Relaxed structures from a DFT study of Mo on Si's site in Si2CN4 (Aea2)

They can include metastable forms and reference structures, such as a clean host or a free molecule. Learned potentials proposed many of the starting structures, and made any amorphous part.

A periodic cell (C12MoN48Si23, charge -1, atomic moments summing to 2.5 μB), relaxed in r2SCAN with forces of up to 0.27 eV/Å left:
84
Lattice="10.9346 0 0 5.4673 -6.963 -7.2743 5.4673 6.963 -7.2743" pbc="T T T"
C 16.412 0.038 -14.333
N 19.304 -1.172 -11.884
C 19.171 0.027 -11.943
N 19.035 1.226 -11.949
N 13.933 -1.109 -11.801
C 13.631 0.062 -11.84
N 13.338 1.23 -11.807
Si 7.758 -4.229 -9.799
Si 13.19 -4.128 -9.671
Si 15.952 -2.889 -9.737
Si 10.421 -2.797 -9.709
Si 16.92 2.736 -9.703
Si 11.43 2.873 -9.699
Si 14.225 4.148 -9.678
Si 8.645 4.122 -9.611
N 10.684 -1.144 -9.48
C 16.43 -0.087 -9.474
C 10.906 0.04 -9.492
N 16.528 1.112 -9.507
N 16.328 -1.282 -9.379
N 11.121 1.227 -9.447
N 17.155 -3.941 -9.209
N 8.928 -3.247 -8.977
N 12.943 3.255 -8.952
N 11.682 -3.704 -8.936
N 14.476 -3.268 -8.864
N 7.487 3.056 -8.91
N 15.71 3.677 -8.937
N 10.195 3.794 -8.918
N 16.571 -6.162 -7.548
N 13.396 -1.108 -7.461
Mo 5.644 -4.192 -7.292
Si 11.481 -4.092 -7.269
Si 8.706 -2.879 -7.304
Si 14.119 -2.63 -7.266
Si 13.116 2.888 -7.283
Si 15.943 3.981 -7.254
Si 10.362 4.181 -7.26
C 13.459 0.081 -7.246
Si 7.693 2.727 -7.228
C 5.63 6.616 -7.236
N 8.369 -1.223 -7.138
C 8.314 -0.028 -7.061
N 11.181 -5.743 -7.047
N 13.503 1.262 -7.013
N 10.721 5.817 -7.018
N 8.288 1.177 -6.932
N 5.678 5.447 -6.853
N 14.375 3.808 -6.559
N 7.51 -3.76 -6.503
N 12.971 -3.685 -6.501
N 10.234 -3.177 -6.523
N 6.141 2.897 -6.496
N 11.604 3.23 -6.533
N 8.837 3.83 -6.521
N 15.557 -2.633 -6.368
Si 7.599 -4.077 -4.855
Si 11.491 2.829 -4.862
Si 14.243 4.168 -4.891
Si 13.132 -4.106 -4.843
Si 10.386 -2.829 -4.844
Si 6.046 2.8 -4.788
Si 8.745 4.218 -4.849
Si 4.836 -2.628 -4.706
N 10.789 -1.202 -4.588
C 10.95 -0.005 -4.639
N 11.114 1.189 -4.644
N 5.769 1.211 -4.318
C 5.449 0.059 -4.226
N 13.051 3.155 -4.194
N 11.596 -3.826 -4.098
N 6.085 -3.686 -4.094
N 8.869 -3.161 -4.082
N 7.554 3.251 -4.065
N 4.814 3.805 -4.115
N 10.263 3.813 -4.146
N 3.339 -3.139 -4.01
N 5.142 -1.094 -4.041
N 2.806 1.121 -2.381
C 2.744 -0.068 -2.193
C 8.279 0.013 -2.164
N 8.016 1.188 -2.177
N 8.538 -1.164 -2.098
N 2.698 -1.259 -1.969

A periodic cell (C12MoN48Si23, charge +1, atomic moments summing to 0.9 μB), relaxed in r2SCAN with forces of up to 0.10 eV/Å left:
84
Lattice="10.9346 0 0 5.4673 -6.963 -7.2743 5.4673 6.963 -7.2743" pbc="T T T"
C 10.783 -0.194 -14.306
C 16.401 0.024 -14.329
N 19.283 -1.189 -11.911
C 13.678 0.021 -11.871
C 19.14 0.008 -11.908
N 13.51 1.216 -11.881
N 13.839 -1.171 -11.805
N 18.997 1.203 -11.847
Si 7.764 -4.186 -9.767
Si 13.158 -4.157 -9.708
Si 10.437 -2.79 -9.722
Si 15.882 -2.811 -9.742
Si 11.457 2.838 -9.709
Si 16.948 2.77 -9.725
Si 8.701 4.123 -9.67
Si 14.228 4.154 -9.687
C 16.451 -0.051 -9.456
C 10.928 0.024 -9.469
N 16.587 1.139 -9.502
N 11.1 1.216 -9.451
N 10.754 -1.167 -9.423
N 16.318 -1.247 -9.336
N 17.129 -3.847 -9.082
N 11.655 -3.753 -8.958
N 8.919 -3.181 -8.978
N 12.972 3.212 -8.972
N 15.724 3.699 -8.954
N 10.239 3.803 -8.957
N 14.412 -3.229 -8.935
N 7.512 3.118 -8.942
Mo 5.876 -4.216 -7.262
Si 11.476 -4.131 -7.285
Si 8.782 -2.784 -7.311
Si 14.118 -2.737 -7.303
Si 7.706 2.781 -7.266
Si 13.124 2.847 -7.296
Si 15.899 3.985 -7.282
Si 10.4 4.173 -7.283
N 13.553 -1.169 -7.199
N 16.099 -5.946 -7.06
C 13.551 0.036 -7.136
N 11.069 -5.741 -7.018
N 8.299 -1.204 -7.039
C 8.263 0.002 -7.042
N 8.226 1.202 -6.98
N 13.532 1.232 -7.026
N 5.467 5.586 -6.98
N 10.792 5.792 -7.031
N 14.369 3.778 -6.551
N 7.575 -3.77 -6.52
N 12.994 -3.786 -6.531
N 10.274 -3.137 -6.54
N 15.63 -2.942 -6.461
N 6.165 3.023 -6.523
N 11.617 3.194 -6.542
N 8.871 3.836 -6.544
Si 13.138 -4.144 -4.855
Si 10.422 -2.795 -4.855
Si 11.484 2.829 -4.868
Si 8.742 4.175 -4.865
Si 14.229 4.16 -4.883
Si 7.694 -4.121 -4.82
Si 4.897 -2.737 -4.757
Si 6.028 2.811 -4.825
N 10.825 -1.18 -4.59
C 10.958 0.018 -4.609
N 11.091 1.217 -4.561
N 5.281 -1.156 -4.383
C 5.457 0.036 -4.447
N 5.631 1.223 -4.431
N 13.032 3.154 -4.15
N 6.14 -3.773 -4.132
N 11.618 -3.797 -4.115
N 3.39 -3.165 -4.072
N 8.897 -3.133 -4.099
N 7.547 3.191 -4.104
N 4.816 3.828 -4.128
N 10.27 3.826 -4.136
C 2.729 -0.031 -2.159
C 8.25 -0.003 -2.163
N 8.019 1.178 -2.184
N 2.803 -1.229 -2.109
N 8.491 -1.181 -2.075
N 2.641 1.175 -2.13

A periodic cell (C12MoN48Si23, charge -1, atomic moments summing to 2.6 μB), relaxed in r2SCAN with forces of up to 0.15 eV/Å left:
84
Lattice="10.9346 0 0 5.4673 -6.963 -7.2743 5.4673 6.963 -7.2743" pbc="T T T"
C 16.389 0.049 -14.307
N 19.309 -1.216 -11.918
C 13.617 0.022 -11.859
C 19.169 -0.014 -11.888
N 13.731 -1.18 -11.846
N 13.481 1.218 -11.808
N 19.016 1.18 -11.79
Si 13.174 -4.173 -9.712
Si 7.664 -4.053 -9.685
Si 10.469 -2.805 -9.726
Si 15.85 -2.696 -9.717
Si 17.011 2.838 -9.694
Si 11.472 2.855 -9.696
Si 14.235 4.115 -9.666
Si 8.772 4.253 -9.691
N 10.801 -1.159 -9.494
N 15.856 -1.008 -9.503
C 10.92 0.041 -9.486
C 16.36 0.085 -9.467
N 11.022 1.243 -9.421
N 16.85 1.187 -9.379
N 11.682 -3.75 -8.951
N 17.177 -3.456 -9.049
N 14.399 -3.25 -8.953
N 8.986 -3.216 -8.964
N 12.996 3.149 -8.938
N 7.552 3.309 -8.93
N 15.739 3.704 -8.934
N 10.29 3.885 -8.942
Mo 5.95 -4.625 -7.395
Si 11.485 -4.104 -7.274
Si 14.233 -2.885 -7.269
Si 8.784 -2.809 -7.286
Si 7.747 2.833 -7.285
Si 13.131 2.764 -7.265
Si 10.441 4.196 -7.253
N 15.466 -6.122 -7.189
Si 15.922 4.006 -7.249
N 10.982 -5.71 -7.056
N 13.752 -1.263 -7.066
N 8.407 -1.159 -7.143
C 13.597 -0.071 -7.069
C 8.337 0.041 -7.147
N 8.291 1.249 -7.105
C 15.901 6.686 -7.052
N 13.421 1.124 -7.015
N 10.846 5.81 -6.95
N 5.46 5.573 -6.87
N 7.649 -3.765 -6.504
N 13.004 -3.845 -6.517
N 15.69 -3.193 -6.482
N 10.331 -3.068 -6.525
N 6.205 3.011 -6.533
N 11.634 3.19 -6.51
N 14.389 3.68 -6.525
N 8.908 3.862 -6.532
Si 7.706 -4.096 -4.861
Si 4.959 -2.824 -4.864
Si 14.251 4.114 -4.87
Si 8.743 4.194 -4.856
Si 13.184 -4.153 -4.836
Si 10.447 -2.783 -4.833
Si 6.053 2.778 -4.839
Si 11.479 2.858 -4.822
N 5.326 -1.191 -4.579
C 5.485 -0.002 -4.554
C 10.924 0.046 -4.555
N 10.819 -1.156 -4.512
N 5.631 1.194 -4.452
N 11.02 1.25 -4.528
N 11.661 -3.776 -4.096
N 6.19 -3.75 -4.085
N 8.937 -3.154 -4.072
N 3.436 -3.138 -4.073
N 13.053 3.113 -4.123
N 7.573 3.157 -4.116
N 4.844 3.796 -4.128
N 10.281 3.901 -4.132
N 2.967 -1.03 -2.2
C 8.198 -0.043 -2.175
N 7.939 1.129 -2.245
N 8.438 -1.222 -2.058
C 2.576 0.098 -2.045
N 2.154 1.239 -1.844

A periodic cell (C12MoN48Si23, charge -1, atomic moments summing to 2.6 μB), relaxed in r2SCAN with forces of up to 0.71 eV/Å left:
84
Lattice="10.9346 0 0 5.4673 -6.963 -7.2743 5.4673 6.963 -7.2743" pbc="T T T"
C 16.322 0.022 -14.31
C 10.797 -0.315 -13.783
N 10.699 0.833 -13.433
N 13.648 -1.199 -11.912
N 19.289 -1.25 -11.925
C 19.09 -0.057 -11.887
C 13.602 0.005 -11.824
N 18.859 1.123 -11.792
N 13.554 1.203 -11.672
Si 13.149 -4.183 -9.698
Si 7.611 -4.086 -9.7
Si 10.422 -2.839 -9.724
Si 15.807 -2.697 -9.731
Si 11.433 2.826 -9.7
Si 16.954 2.828 -9.704
Si 14.193 4.104 -9.667
Si 8.714 4.202 -9.691
N 10.753 -1.191 -9.506
N 15.78 -1.012 -9.519
C 10.884 0.009 -9.495
C 16.276 0.084 -9.479
N 11.005 1.209 -9.423
N 16.754 1.188 -9.381
N 17.132 -3.46 -9.079
N 11.645 -3.784 -8.952
N 8.937 -3.26 -8.962
N 14.364 -3.25 -8.939
N 12.952 3.143 -8.939
N 7.499 3.254 -8.93
N 15.695 3.7 -8.931
N 10.237 3.841 -8.946
Mo 5.92 -4.583 -7.355
Si 11.453 -4.133 -7.271
Si 8.737 -2.873 -7.282
Si 14.183 -2.867 -7.262
Si 7.692 2.757 -7.292
Si 13.084 2.762 -7.267
Si 10.368 4.161 -7.259
Si 15.893 3.967 -7.242
N 13.637 -1.272 -7.064
N 8.301 -1.241 -7.085
C 13.514 -0.075 -7.064
C 8.269 -0.038 -7.141
N 8.259 1.172 -7.148
N 10.969 -5.741 -7.048
N 13.356 1.12 -7.006
N 10.727 5.788 -6.966
N 5.515 5.483 -6.86
N 7.634 -3.891 -6.495
N 12.978 -3.877 -6.519
N 10.287 -3.106 -6.525
N 15.662 -3.149 -6.498
N 6.146 2.909 -6.533
N 11.588 3.191 -6.518
N 14.352 3.666 -6.53
N 8.844 3.792 -6.534
Si 4.91 -2.859 -4.854
Si 14.214 4.079 -4.873
Si 8.685 4.17 -4.868
Si 7.678 -4.156 -4.825
Si 13.127 -4.193 -4.835
Si 10.4 -2.784 -4.837
Si 6.013 2.724 -4.828
Si 11.426 2.857 -4.831
C 10.874 0.048 -4.576
N 5.222 -1.223 -4.514
N 10.791 -1.157 -4.542
C 5.443 -0.045 -4.487
N 10.949 1.253 -4.542
N 5.653 1.141 -4.372
N 6.157 -3.768 -4.085
N 11.611 -3.777 -4.103
N 3.397 -3.214 -4.067
N 8.886 -3.144 -4.08
N 7.529 3.133 -4.103
N 13.006 3.088 -4.139
N 4.799 3.742 -4.124
N 10.226 3.899 -4.145
N 2.878 -1.092 -2.21
N 8.035 1.146 -2.152
C 8.205 -0.047 -2.133
C 2.524 0.053 -2.078
N 8.384 -1.237 -2.045
N 2.131 1.202 -1.896

A periodic cell (C12MoN48Si23, charge -1, atomic moments summing to 0.9 μB), relaxed in r2SCAN with forces of up to 0.27 eV/Å left:
84
Lattice="10.9346 0 0 5.4673 -6.963 -7.2743 5.4673 6.963 -7.2743" pbc="T T T"
C 16.342 0.029 -14.274
N 13.661 -1.204 -11.886
N 19.274 -1.232 -11.914
C 19.144 -0.03 -11.89
C 13.611 0 -11.817
N 19.008 1.168 -11.808
N 13.55 1.199 -11.68
Si 13.122 -4.192 -9.679
Si 7.635 -4.083 -9.671
Si 10.418 -2.83 -9.691
Si 15.804 -2.74 -9.695
Si 11.442 2.818 -9.664
Si 16.972 2.811 -9.674
Si 8.73 4.213 -9.66
Si 14.201 4.105 -9.636
N 10.77 -1.189 -9.463
N 15.836 -1.052 -9.481
C 10.894 0.009 -9.445
C 16.322 0.051 -9.446
N 11.005 1.209 -9.369
N 16.796 1.16 -9.358
N 17.123 -3.543 -9.039
N 11.628 -3.78 -8.917
N 14.342 -3.256 -8.924
N 8.929 -3.217 -8.927
N 12.963 3.137 -8.911
N 7.512 3.261 -8.904
N 15.708 3.69 -8.907
N 10.249 3.838 -8.917
N 15.636 -6.183 -7.57
Mo 5.886 -4.606 -7.34
Si 7.7 2.782 -7.262
Si 11.457 -4.123 -7.236
Si 8.739 -2.854 -7.237
Si 14.201 -2.885 -7.242
Si 13.083 2.754 -7.238
Si 15.886 3.971 -7.22
Si 10.385 4.168 -7.232
C 15.984 6.646 -7.184
C 8.281 -0.014 -7.097
N 8.24 1.194 -7.111
N 10.998 -5.735 -6.992
N 13.749 -1.264 -7.015
N 8.342 -1.213 -7.034
C 13.548 -0.08 -7.036
N 13.323 1.106 -6.997
N 10.738 5.795 -6.945
N 5.396 5.536 -6.783
N 7.623 -3.841 -6.463
N 12.977 -3.847 -6.489
N 10.295 -3.096 -6.495
N 6.16 2.969 -6.502
N 11.593 3.193 -6.484
N 14.356 3.645 -6.501
N 8.862 3.8 -6.507
N 15.656 -3.207 -6.444
Si 14.208 4.094 -4.852
Si 13.152 -4.163 -4.81
Si 7.699 -4.146 -4.812
Si 4.94 -2.861 -4.817
Si 10.413 -2.796 -4.805
Si 6.001 2.743 -4.805
Si 11.437 2.849 -4.8
Si 8.688 4.163 -4.84
N 5.363 -1.243 -4.521
N 10.806 -1.173 -4.488
C 5.465 -0.045 -4.513
C 10.897 0.031 -4.541
N 10.981 1.236 -4.529
N 5.564 1.157 -4.429
N 6.159 -3.827 -4.063
N 11.626 -3.799 -4.075
N 7.519 3.134 -4.084
N 13.007 3.112 -4.105
N 4.789 3.758 -4.092
N 10.224 3.876 -4.111
N 3.411 -3.166 -4.042
N 8.904 -3.158 -4.041
N 2.928 -1.089 -2.161
N 7.872 1.109 -2.208
C 8.143 -0.06 -2.145
C 2.6 0.067 -2.061
N 8.39 -1.237 -2.029
N 2.243 1.223 -1.907

A periodic cell (C12MoN48Si23, charge -2, atomic moments summing to 3.2 μB), relaxed in r2SCAN with forces of up to 0.28 eV/Å left:
84
Lattice="10.9346 0 0 5.4673 -6.963 -7.2743 5.4673 6.963 -7.2743" pbc="T T T"
C 16.394 0.041 -14.355
C 21.492 -0.136 -14.23
N 19.397 -1.164 -11.878
N 13.894 -1.14 -11.874
C 19.104 0.006 -11.872
C 13.66 0.045 -11.846
N 18.767 1.159 -11.762
N 13.427 1.223 -11.74
Si 7.716 -4.181 -9.763
Si 13.181 -4.112 -9.719
Si 15.949 -2.887 -9.692
Si 10.428 -2.81 -9.727
Si 16.933 2.783 -9.723
Si 11.474 2.86 -9.727
Si 8.713 4.114 -9.699
Si 14.23 4.155 -9.708
N 10.764 -1.164 -9.501
C 10.938 0.029 -9.511
C 16.436 -0.046 -9.486
N 11.107 1.223 -9.463
N 16.518 1.162 -9.48
N 16.345 -1.245 -9.435
N 17.13 -3.932 -9.113
N 11.667 -3.744 -8.968
N 8.928 -3.204 -8.99
N 14.403 -3.181 -8.962
N 7.518 3.112 -8.955
N 12.986 3.214 -8.968
N 15.728 3.745 -8.964
N 10.243 3.796 -8.956
Si 11.492 -4.096 -7.29
Si 8.728 -2.873 -7.303
Si 14.222 -2.77 -7.278
Si 7.701 2.782 -7.276
Si 13.153 2.854 -7.294
Si 15.938 4.126 -7.292
Si 10.407 4.174 -7.293
Mo 5.826 -4.846 -7.247
N 13.575 -1.175 -7.218
N 11.069 -5.726 -7.061
N 8.362 -1.214 -7.099
C 8.257 -0.019 -7.071
C 13.557 0.026 -7.141
N 8.169 1.187 -6.984
N 13.519 1.231 -7.017
N 5.568 5.675 -7.043
N 10.781 5.806 -7.046
N 15.269 -6.146 -6.694
N 10.295 -3.106 -6.555
N 14.389 3.815 -6.568
N 7.62 -3.852 -6.534
N 13.001 -3.784 -6.533
N 15.684 -2.94 -6.508
N 6.17 3.072 -6.544
N 11.638 3.224 -6.547
N 8.893 3.813 -6.544
Si 13.132 -4.158 -4.861
Si 7.663 -4.101 -4.887
Si 4.904 -2.765 -4.868
Si 10.409 -2.789 -4.868
Si 6.045 2.807 -4.855
Si 11.504 2.863 -4.866
Si 8.767 4.194 -4.865
Si 14.255 4.169 -4.895
N 11.135 1.224 -4.651
N 10.755 -1.155 -4.58
C 10.948 0.034 -4.642
C 5.451 0.018 -4.476
N 5.742 1.188 -4.517
N 5.16 -1.144 -4.356
N 13.044 3.196 -4.172
N 11.62 -3.756 -4.111
N 6.159 -3.709 -4.11
N 3.417 -3.233 -4.08
N 8.901 -3.148 -4.108
N 7.551 3.224 -4.119
N 4.824 3.787 -4.131
N 10.278 3.823 -4.133
N 2.781 1.161 -2.397
C 2.792 -0.038 -2.288
C 8.239 0.016 -2.21
N 8.031 1.201 -2.248
N 2.817 -1.239 -2.141
N 8.438 -1.172 -2.132

A periodic cell (C12MoN48Si23, charge -2), relaxed in r2SCAN with forces of up to 0.25 eV/Å left:
84
Lattice="10.9346 0 0 5.4673 -6.963 -7.2743 5.4673 6.963 -7.2743" pbc="T T T"
C 10.93 0.141 -14.368
C 16.362 0.03 -14.341
N 13.749 -1.205 -11.956
C 19.078 -0.015 -11.861
N 19.326 -1.196 -11.841
C 13.649 -0.008 -11.842
N 18.768 1.148 -11.776
N 13.548 1.18 -11.648
Si 7.65 -4.17 -9.751
Si 13.148 -4.115 -9.71
Si 10.385 -2.826 -9.716
Si 15.878 -2.795 -9.724
Si 11.501 2.823 -9.715
Si 16.942 2.865 -9.717
Si 8.765 4.13 -9.739
Si 14.234 4.168 -9.7
N 10.71 -1.182 -9.453
N 16.259 -1.158 -9.473
C 10.918 0.006 -9.467
C 16.405 0.039 -9.496
N 16.546 1.237 -9.459
N 11.113 1.196 -9.412
N 17.049 -3.851 -9.131
N 11.625 -3.764 -8.97
N 8.88 -3.231 -8.969
N 14.349 -3.125 -8.992
N 7.541 3.186 -8.971
N 13.012 3.187 -8.966
N 10.276 3.796 -8.97
N 15.745 3.834 -8.97
Mo 5.961 -4.886 -7.37
Si 11.49 -4.11 -7.288
Si 8.706 -2.913 -7.268
Si 14.266 -2.834 -7.278
Si 7.672 2.785 -7.3
Si 13.202 2.851 -7.289
Si 10.42 4.15 -7.298
Si 15.976 4.301 -7.292
N 8.256 -1.272 -7.057
N 13.805 -1.187 -7.052
C 8.149 -0.07 -7.095
C 13.675 0.011 -7.06
N 8.038 1.136 -7.081
N 5.639 5.806 -7.126
N 11.064 -5.739 -7.047
N 13.531 1.214 -7.011
N 10.708 5.801 -7.033
N 15.523 -5.983 -6.585
N 10.289 -3.116 -6.556
N 6.164 3.14 -6.556
N 8.913 3.74 -6.56
N 14.41 3.843 -6.564
N 7.657 -3.984 -6.5
N 13.001 -3.791 -6.538
N 15.732 -3.171 -6.55
N 11.671 3.229 -6.549
Si 13.148 -4.167 -4.866
Si 4.973 -2.867 -4.921
Si 10.416 -2.775 -4.873
Si 6.016 2.798 -4.884
Si 11.48 2.873 -4.873
Si 8.725 4.145 -4.898
Si 14.252 4.155 -4.892
Si 7.718 -4.171 -4.835
N 5.313 -1.217 -4.561
N 10.743 -1.134 -4.615
C 5.479 -0.026 -4.604
C 10.9 0.06 -4.647
N 5.636 1.177 -4.572
N 11.04 1.257 -4.627
N 13.043 3.132 -4.172
N 10.258 3.872 -4.158
N 6.196 -3.789 -4.105
N 11.644 -3.718 -4.117
N 3.463 -3.246 -4.114
N 8.921 -3.156 -4.101
N 7.537 3.155 -4.123
N 4.815 3.782 -4.119
N 2.952 -1.173 -2.286
N 8.338 -1.174 -2.178
C 8.204 0.024 -2.193
N 8.044 1.219 -2.166
C 2.674 -0.013 -2.142
N 2.392 1.159 -1.962

A periodic cell (C12MoN48Si23, charge -2, atomic moments summing to 1.7 μB), relaxed in r2SCAN with forces of up to 0.22 eV/Å left:
84
Lattice="10.9346 0 0 5.4673 -6.963 -7.2743 5.4673 6.963 -7.2743" pbc="T T T"
C 16.386 0.027 -14.344
C 21.644 0.141 -14.293
N 13.9 -1.173 -11.882
C 19.1 0.002 -11.854
N 19.392 -1.167 -11.848
C 13.665 0.01 -11.844
N 18.747 1.149 -11.728
N 13.436 1.188 -11.725
Si 7.725 -4.159 -9.764
Si 13.164 -4.128 -9.719
Si 15.938 -2.879 -9.698
Si 10.424 -2.805 -9.719
Si 11.493 2.85 -9.724
Si 16.925 2.804 -9.703
Si 8.73 4.104 -9.703
Si 14.234 4.149 -9.708
N 10.781 -1.167 -9.478
C 10.947 0.026 -9.495
C 16.416 -0.031 -9.474
N 16.493 1.177 -9.462
N 16.329 -1.235 -9.427
N 11.107 1.221 -9.447
N 17.137 -3.908 -9.103
N 11.652 -3.755 -8.965
N 8.918 -3.181 -8.977
N 14.395 -3.199 -8.967
N 7.528 3.117 -8.959
N 13.005 3.185 -8.966
N 10.265 3.798 -8.961
N 15.742 3.805 -8.967
Mo 5.832 -4.859 -7.268
Si 11.475 -4.11 -7.287
Si 8.716 -2.867 -7.288
Si 14.222 -2.84 -7.276
Si 7.678 2.808 -7.276
Si 13.205 2.847 -7.289
Si 10.43 4.154 -7.291
Si 15.957 4.301 -7.3
N 11.034 -5.736 -7.057
N 8.289 -1.226 -7.055
N 13.744 -1.193 -7.136
C 13.668 0.009 -7.095
N 5.565 5.841 -7.108
C 8.173 -0.026 -7.049
N 8.056 1.178 -6.982
N 13.58 1.215 -7.006
N 10.791 5.79 -7.03
N 15.21 -6.031 -6.694
N 10.283 -3.108 -6.554
N 11.668 3.2 -6.558
N 14.406 3.849 -6.567
N 7.628 -3.915 -6.548
N 12.973 -3.79 -6.519
N 15.671 -3.169 -6.5
N 6.171 3.184 -6.55
N 8.917 3.782 -6.544
Si 7.674 -4.144 -4.883
Si 4.909 -2.824 -4.875
Si 10.405 -2.792 -4.865
Si 6.029 2.831 -4.885
Si 11.515 2.852 -4.877
Si 8.767 4.16 -4.868
Si 14.262 4.176 -4.897
Si 13.117 -4.177 -4.848
N 10.745 -1.156 -4.578
C 5.437 0.012 -4.611
C 10.951 0.03 -4.633
N 5.697 1.191 -4.623
N 11.151 1.218 -4.635
N 5.168 -1.162 -4.536
N 13.051 3.187 -4.172
N 11.61 -3.753 -4.101
N 6.177 -3.721 -4.109
N 3.417 -3.244 -4.085
N 8.9 -3.172 -4.112
N 7.542 3.198 -4.121
N 4.823 3.792 -4.117
N 10.286 3.809 -4.135
N 2.721 1.169 -2.281
N 7.996 1.187 -2.258
N 2.845 -1.239 -2.156
N 8.382 -1.189 -2.16
C 2.777 -0.037 -2.242
C 8.203 0.002 -2.223

A periodic cell (C12MoN48Si23, charge -1, atomic moments summing to 2.6 μB), relaxed in r2SCAN with forces of up to 0.24 eV/Å left:
84
Lattice="10.9346 0 0 5.4673 -6.963 -7.2743 5.4673 6.963 -7.2743" pbc="T T T"
C 16.395 0.029 -14.351
C 21.324 -0.215 -14.155
N 19.34 -1.201 -11.931
N 13.891 -1.148 -11.86
C 13.651 0.034 -11.881
C 19.099 -0.02 -11.886
N 13.397 1.212 -11.836
N 18.831 1.151 -11.767
Si 7.724 -4.133 -9.743
Si 13.181 -4.139 -9.734
Si 10.46 -2.803 -9.745
Si 15.922 -2.822 -9.72
Si 16.951 2.815 -9.726
Si 11.48 2.853 -9.732
Si 8.732 4.132 -9.706
Si 14.235 4.141 -9.704
N 10.839 -1.171 -9.513
C 10.957 0.029 -9.527
C 16.385 0.008 -9.481
N 11.068 1.23 -9.485
N 16.527 1.206 -9.472
N 16.228 -1.184 -9.428
N 17.152 -3.785 -9.099
N 11.675 -3.76 -8.977
N 8.959 -3.18 -8.997
N 14.406 -3.212 -8.968
N 7.532 3.146 -8.959
N 12.998 3.178 -8.971
N 10.263 3.815 -8.964
N 15.748 3.777 -8.96
Mo 5.848 -4.577 -7.269
Si 11.494 -4.119 -7.299
Si 8.771 -2.833 -7.313
Si 14.204 -2.821 -7.291
Si 7.716 2.792 -7.287
Si 13.142 2.804 -7.297
Si 15.919 4.072 -7.278
Si 10.421 4.169 -7.29
N 11.036 -5.734 -7.068
N 8.399 -1.19 -7.116
N 13.626 -1.229 -7.136
C 8.295 0.005 -7.087
C 13.568 -0.027 -7.112
N 8.206 1.208 -6.997
N 13.486 1.175 -7.036
N 10.81 5.793 -7.028
N 5.454 5.64 -6.899
N 15.41 -6.057 -6.834
N 10.317 -3.106 -6.56
N 6.182 3.058 -6.555
N 14.386 3.739 -6.565
N 8.893 3.832 -6.558
N 7.634 -3.806 -6.549
N 13.011 -3.837 -6.542
N 15.682 -3.035 -6.503
N 11.636 3.193 -6.546
Si 13.143 -4.172 -4.86
Si 7.683 -4.096 -4.895
Si 4.918 -2.777 -4.854
Si 10.42 -2.792 -4.871
Si 6.055 2.804 -4.863
Si 11.509 2.845 -4.86
Si 14.257 4.134 -4.9
Si 8.774 4.192 -4.878
N 10.741 -1.157 -4.577
C 10.935 0.032 -4.618
N 11.121 1.222 -4.595
C 5.448 0.02 -4.514
N 5.696 1.2 -4.502
N 5.188 -1.153 -4.442
N 13.065 3.142 -4.164
N 6.175 -3.713 -4.121
N 11.639 -3.749 -4.118
N 3.428 -3.227 -4.088
N 8.92 -3.177 -4.101
N 7.565 3.211 -4.133
N 4.84 3.796 -4.147
N 10.291 3.836 -4.144
N 8.038 1.18 -2.263
N 2.833 -1.211 -2.183
C 2.723 -0.009 -2.18
C 8.224 -0.008 -2.219
N 8.403 -1.199 -2.126
N 2.589 1.191 -2.105

A periodic cell (C12MoN48Si23, charge -2, atomic moments summing to 1.7 μB), relaxed in r2SCAN with forces of up to 0.20 eV/Å left:
84
Lattice="10.9346 0 0 5.4673 -6.963 -7.2743 5.4673 6.963 -7.2743" pbc="T T T"
C 16.418 0.003 -14.238
N 13.733 -1.238 -11.858
N 19.305 -1.196 -11.851
C 13.589 -0.037 -11.856
C 19.226 0.01 -11.877
N 13.425 1.158 -11.796
N 19.138 1.214 -11.832
Si 7.713 -4.064 -9.677
Si 10.508 -2.842 -9.667
Si 15.838 -2.771 -9.704
Si 11.489 2.823 -9.687
Si 17.02 2.777 -9.693
Si 14.235 4.127 -9.655
Si 8.779 4.208 -9.65
Si 13.227 -4.381 -9.632
N 15.964 -1.097 -9.451
C 10.975 -0.007 -9.459
C 16.451 0.003 -9.487
N 16.943 1.103 -9.473
N 11.021 1.201 -9.457
N 10.918 -1.212 -9.403
N 17.165 -3.583 -9.048
N 14.361 -3.207 -8.954
N 11.677 -3.87 -8.93
N 8.98 -3.161 -8.928
N 13.006 3.098 -8.932
N 7.559 3.251 -8.918
N 15.729 3.573 -8.943
N 10.292 3.811 -8.915
N 15.69 -5.806 -7.566
Mo 5.824 -4.41 -7.276
Si 14.177 -2.807 -7.29
Si 15.842 4.209 -7.341
N 15.931 5.863 -7.349
Si 11.513 -4.16 -7.244
Si 8.8 -2.812 -7.238
Si 13.165 2.792 -7.249
Si 7.675 2.874 -7.249
Si 10.448 4.143 -7.233
N 13.568 -1.23 -7.128
C 13.556 -0.028 -7.061
N 8.42 -1.155 -7.04
C 8.195 0.032 -7.04
N 7.964 1.219 -6.993
N 11.056 -5.759 -6.892
N 13.517 1.171 -6.932
N 10.822 5.767 -6.95
N 7.67 -3.815 -6.488
N 13.031 -3.827 -6.5
N 10.353 -3.105 -6.513
N 15.659 -2.963 -6.45
N 11.651 3.16 -6.491
N 6.197 3.35 -6.503
N 14.391 3.729 -6.497
N 8.931 3.778 -6.499
Si 6.046 2.86 -4.858
Si 7.717 -4.135 -4.84
Si 13.216 -4.135 -4.826
Si 10.452 -2.83 -4.814
Si 4.963 -2.727 -4.792
N 5.535 1.248 -4.762
Si 11.507 2.826 -4.804
Si 8.728 4.109 -4.815
Si 14.262 4.14 -4.845
C 5.451 0.06 -4.588
N 10.833 -1.199 -4.501
C 10.965 0 -4.54
N 11.107 1.201 -4.526
N 5.324 -1.125 -4.386
N 6.181 -3.753 -4.091
N 11.686 -3.809 -4.092
N 8.958 -3.233 -4.062
N 7.569 3.065 -4.067
N 13.061 3.152 -4.104
N 4.846 3.821 -4.075
N 10.277 3.83 -4.114
N 3.448 -3.122 -4.043
N 8.351 -1.271 -2.14
N 2.993 -1.11 -2.099
C 2.725 0.067 -2.086
N 8.094 1.027 -2.009
N 2.446 1.242 -2.011
C 8.674 -0.104 -1.66
C 9.845 -0.078 -0.6
